{"formula": "orthorhombic manganese orthogermanate(021) surface", "sg": "Pbam", "xc": "r²SCAN+U", "surface energy [J/m²]": 1.1}
{"formula": "hexagonal V4PtAu5N2(0001) surface", "sg": "P-6m2", "xc": "DFT (r2SCAN)", "surface energy [J/m²]": 0.8}
{"formula": "monoclinic LaAsO", "sg": "C2/m", "xc": "DFT (r2SCAN)", "bulk modulus [GPa]": 81}
{"formula": "Cs4Te2Se3S", "sg": "P1", "xc": "r²SCAN+rVV10", "change of the mean refractive index with pressure [10⁻³ per GPa]": 141.89, "largest stress-optic coefficient [per TPa]": 168.4, "largest acousto-optic figure of merit for longitudinal sound [10⁻¹⁵ s³/kg]": 1357.28, "largest Brillouin figure n⁷p²/ρv [10⁻⁹ m² s/kg]": 11201.6}
{"formula": "YScTe2Se2", "sg": "P21", "xc": "DFT (r2SCAN)", "volume [Å³ per atom]": 28}
{"formula": "cubic Mn3Co8Si5", "sg": "Pm-3m", "xc": "DFT (r2SCAN)", "volume [Å³ per atom]": 11}
{"formula": "MgAl4Te7", "sg": "P1", "xc": "HSEsol", "net magnetic moment [μB per atom]": 0.0}
{"formula": "Al2CTe", "sg": "Pna21", "xc": "r²SCAN, of the electrons alone, at long wavelengths", "birefringence": 0.122, "refractive index": 2.897}
{"formula": "orthorhombic Be5Ge2N6", "sg": "P21212", "xc": "hybrid DFT (HSE06)", "volume [Å³ per atom]": 8}
{"formula": "K2Sb4S7", "sg": "R-3m", "xc": "DFT (r2SCAN)", "volume [Å³ per atom]": 26, "measured": "K2Sb4S7 (C2/c): volume 27.20 Å³/atom (diffraction)"}
{"formula": "hexagonal Li5Ge3", "sg": "P63/mcm", "xc": "DFT (r2SCAN)", "volume [Å³ per atom]": 16}
{"formula": "monoclinic ZnTeO4", "sg": "P2/c", "xc": "Boltzmann equation in r²SCAN", "share of the lattice thermal conductivity that is tunnelling between modes at 300 K by the Boltzmann equation in r2SCAN [%]": 4.64, "ratio of the best direction's lattice thermal conductivity to the worst's at 300 K by the Boltzmann equation in r2SCAN": 1.50, "lattice thermal conductivity in its worst direction at 300 K by the Boltzmann equation in r2SCAN [W/(m K)]": 5.39, "mean width of the phonons, as a share of their frequency, at 300 K by the Boltzmann equation in r2SCAN [%]": 1.69, "mean lattice thermal conductivity at 300 K by the Boltzmann equation in r2SCAN [W/(m K)]": 6.29}
{"formula": "beta′-molybdenum trioxide", "xc": "a symmetry test for polarity (on r²SCAN+U's structure)", "ideal switching field [MV/cm]": 0}
{"formula": "R-niobium pentoxide", "xc": "DFT (r2SCAN)", "calculated band gap [eV]": 2.7, "measured": "Nb2O5 (amorphous): band gap 3.4 eV"}
{"formula": "orthorhombic Ge3SiO8", "sg": "Cmmm", "case": "temperature: 300", "xc": "Boltzmann equation in PET-MAD, on a structure that the potential relaxed and DFT didn't", "share of the lattice thermal conductivity that is tunnelling between modes at 300 K by the Boltzmann equation in a learned potential [%]": 1.31, "share of the heat-carrying phonons' scattering that is by four-phonon collisions at 300 K by the Boltzmann equation in a learned potential [%]": 2.3, "free path beyond which half of the heat is carried at 300 K by the Boltzmann equation in a learned potential [nm]": 67.5, "lattice thermal conductivity along a at 300 K by the Boltzmann equation in a learned potential [W/(m K)]": 35.22, "lattice thermal conductivity along b at 300 K by the Boltzmann equation in a learned potential [W/(m K)]": 33.04, "lattice thermal conductivity along c at 300 K by the Boltzmann equation in a learned potential [W/(m K)]": 48.80}
{"formula": "orthorhombic Sr21La6O26(103) surface", "sg": "Immm", "xc": "DFT (r2SCAN)", "work function [eV]": 2.7}
{"formula": "cubic MgZn7Se8", "sg": "F-43m", "xc": "DFT (r2SCAN)", "shear modulus [GPa]": 28, "Young's modulus [GPa]": 72}
{"formula": "tetragonal Mo2Si", "sg": "I4/mcm", "xc": "DFT (r2SCAN)", "root-mean-square Fermi velocity [10⁵ m/s]": 4.24, "plasma frequency along a [eV]": 4.01, "plasma frequency along b [eV]": 4.01, "plasma frequency along c [eV]": 6.10}
{"formula": "MnRuAl3", "sg": "P4mm", "xc": "DFT (r2SCAN)", "density [g/cm³]": 5.71, "energy above competing phases [meV/atom]": 59, "cohesive energy [eV/atom]": 4.59, "states at Fermi level [per eV per atom]": 0.19}
{"formula": "LuGaO3", "sg": "P63cm", "xc": "DFT (r2SCAN)", "lattice thermal conductivity in its best direction at 300 K by the Boltzmann equation in r2SCAN [W/(m K)]": 17.30}
{"formula": "trigonal AuSi3C4As", "sg": "P3m1", "xc": "DFT (r2SCAN)", "density [g/cm³]": 6.26, "energy above competing phases [meV/atom]": 217, "cohesive energy [eV/atom]": 5.63}
{"formula": "Mg4RhCu6Si6", "sg": "Im-3m", "xc": "DFT (PBEsol)", "shear modulus [GPa]": 22, "Young's modulus [GPa]": 61}
{"formula": "tetragonal KInTe2", "sg": "I4/mcm", "xc": "r²SCAN with independent particles and HSE06's gap", "spread of the onset of absorption between polarisations [eV]": 0.17, "electronic permittivity by independent particles": 6.91, "limiting solar efficiency of a film 500 nm thick [%]": 8.1, "absorption coefficient at 589 nm [per μm]": 0.00}
{"formula": "orthorhombic Zn3Ru8Te19", "sg": "Cmc21", "xc": "r²SCAN+rVV10", "net magnetic moment [μB per atom]": 0.0}